compound  space group  case  measured  functional  result
Pt₂SnU  P6₃/mmc  -  -  GGA-PBE  atomic volume 20.8 Å3/atom
MnVO3  Cc  -  -  r²SCAN+U  crystal density 4.93 g/cm^3; energy above the convex hull of competing phases 64 meV per atom
Br₂Cl₄K₂Re  I4/mmm  transition: Néel  -  r²SCAN linear response, mean field  molecular-field Néel point from a linear-response calculation 42 K
Fe3Pt  Pm-3n  -  -  r2SCAN meta-GGA  enthalpy of formation -0.21 eV/atom
NiSi3P4  I-42m  -  volume = 17.22 Å³/atom (diffraction)  GGA-PBE  atomic volume 17.7 Å3/atom
B₂NiRuTh  C2/c  -  -  r2SCAN meta-GGA  magnetic moment 0.00 μB/atom
F₆Tl₃Y  P2₁/c  -  -  r2SCAN meta-GGA  magnetic moment 0.00 μB/atom
o-HfO₂  Pca2₁  -  -  an optimally tuned hybrid (PBE-based, with a spin-orbit correction)  calculated E_g,dir − E_g,fund (OT hybrid functional) 0.30 eV
Mo₂NaO₄  P1̄  -  -  r²SCAN+U  largest atomic magnetic moment 1.77 Bohr magnetons; net magnetization 0.12 T
Cu₃Ga₃S₈Zn₂  P222  -  -  r2SCAN meta-GGA  magnetic moment 0.00 μB/atom
LiNiF4  P21/c  -  -  r2SCAN meta-GGA  atomic volume 10.1 Å3/atom
BaSe  Cmcm  -  -  derived from G0W0 with the Wannier-Mott model (from r²SCAN)  calculated absolute difference between the optical band gap and 3.1 eV 0.03 eV